Measurements on CdGeP2 (I-42d) find a band gap of 1.8 eV. HSE06 gives chalcopyrite CdGeP$_{2}$ (I$\bar{4}$2d, no. 122) a calculated E$_{gap}$ of 1.68 eV.

r2SCAN predicts that orthorhombic Rb$_{2}$Zn$_{3}$S$_{4}$ (Ibam, no. 72) has a calculated E$_{gap}$ of 3.29 eV.

HSE06 predicts that cubic BiMg$_{2}$O$_{4}$ (Fd$\bar{3}$m, no. 227) has a calculated E$_{gap}$ of 0.73 eV.

HSE06 gives tetragonal CsAuSe$_{2}$ (P4/mbm, no. 127) a calculated E$_{gap}$ of 1.76 eV.

HSE06 predicts that SrSc4Si5O17 (P21/m) has a calculated E$_{gap}$ of 6.52 eV.

Measurements on HfB (cubic, Fm-3m) find a band gap of 0 eV (a metal, no gap). r2SCAN+rVV10 gives orthorhombic HfB (Cmcm, no. 63) a calculated E$_{gap}$ of 0.00 eV.

r2SCAN predicts that ZnV2O4 (Fd-3m) has a calculated E$_{gap}$ of 0.31 eV.

an optimally tuned hybrid with spin-orbit coupling predicts that tetragonal Rb$_{2}$CaH$_{4}$ (I4/mmm, no. 139) has a calculated E$_{gap}$ of 6.24 eV.

HSE06 gives Zn2SnGeN4 (I-4) a calculated E$_{gap}$ of 2.08 eV.

HSE06 predicts that triclinic Ba$_{15}$VGe$_{16}$Si$_{16}$ (P1, no. 1) has a calculated E$_{gap}$ of 0.46 eV.

HSE06 predicts that tetragonal Ba$_{2}$MoO$_{4}$ (I4/mmm, no. 139) has a calculated E$_{gap}$ of 0.00 eV.

DD-r2SCANH with spin-orbit coupling predicts that monoclinic LaYO$_{2}$(O$_{2}$) (Cm, no. 8) has a calculated E$_{gap}$ of 6.55 eV.

HSEsol predicts that monoclinic YIn$_{31}$Se$_{32}$S$_{16}$ (Cm, no. 8) has a calculated E$_{gap}$ of 2.32 eV.

HSE06 gives Ca3Ga3N5 (P-1) a calculated E$_{gap}$ of 2.92 eV.

r2SCAN predicts that monoclinic ScZr$_{3}$C$_{2}$ON (Pm, no. 6) has a calculated E$_{gap}$ of 0.00 eV.

HSE06 predicts that monoclinic HgCd$_{2}$Se$_{3}$ (Cc, no. 9) has a calculated E$_{gap}$ of 0.93 eV.

HSE06+D3 gives rhombohedral Pb$_{3}$Bi$_{2}$Se$_{6}$ (R$\bar{3}$m, no. 166) a calculated E$_{gap}$ of 0.68 eV.

r2SCANh gives monoclinic Ag$_{2}$SiS$_{3}$ (P2$_{1}$/c, no. 14) a calculated E$_{gap}$ of 2.51 eV.

HSE06 predicts that CaBi2O4 (C2/c) has a calculated E$_{gap}$ of 3.67 eV.

In experiments on GaP (P63mc), the band gap is 2.19 eV (nanostructure, film, 10 K, photoluminescence excitation). r2SCAN gives 2H-GaP a calculated E$_{gap}$ of 1.73 eV.

r2SCAN+rVV10 predicts that Th5OsPt4 (I4/m) has a calculated E$_{gap}$ of 0.00 eV.

PBE0 gives CaZr(BO3)2 (R-3) a calculated E$_{gap}$ of 7.12 eV.

In the lab, ZnIn2Te4 (I-4) shows a band gap of 1.4 eV (indirect, photoconductivity). an optimally tuned hybrid with spin-orbit coupling predicts that defect chalcopyrite ZnIn$_{2}$Te$_{4}$ has a calculated E$_{gap}$ of 1.64 eV.

HSE06 predicts that triclinic CuV$_{2}$O$_{6}$ has a calculated E$_{gap}$ of 3.17 eV.

HSE06 gives orthorhombic ordered Sr$_{2}$Ta$_{0.125}$Nb$_{0.875}$O$_{3}$N (Amm2, no. 38) a calculated E$_{gap}$ of 1.51 eV.

HSE06 gives trigonal V$_{3}$SeCl$_{7}$ (P3m1, no. 156) a calculated E$_{gap}$ of 2.13 eV.

DD-r2SCANH with spin-orbit coupling predicts that orthorhombic CaYO(BO$_{3}$) (Pnma, no. 62) has a calculated E$_{gap}$ of 7.69 eV.

Experimentally, CdAs2 (I4122) has a band gap of 1.0 eV (298 K). HSE06 gives tetragonal CdAs$_{2}$ (P4$_{3}$2$_{1}$2, no. 96) a calculated E$_{gap}$ of 1.48 eV.

HSE06 gives hexagonal Dy$_{2}$InSe (P6$_{3}$/mmc, no. 194) (remark: 4f levels left out) a calculated E$_{gap}$ of 0.00 eV.

HSE06 predicts that tetragonal Cu$_{2}$BeGeTe$_{4}$ (I$\bar{4}$2m, no. 121) (remark: without spin-orbit coupling) has a calculated E$_{gap}$ of 0.21 eV.

HSE06 predicts that K2TeSe3 (P21/c) has a calculated E$_{gap}$ of 2.55 eV.

r2SCAN predicts that cubic Co$_{16}$Si$_{15}$Bi (Fm$\bar{3}$m, no. 225) has a calculated E$_{gap}$ of 0.00 eV.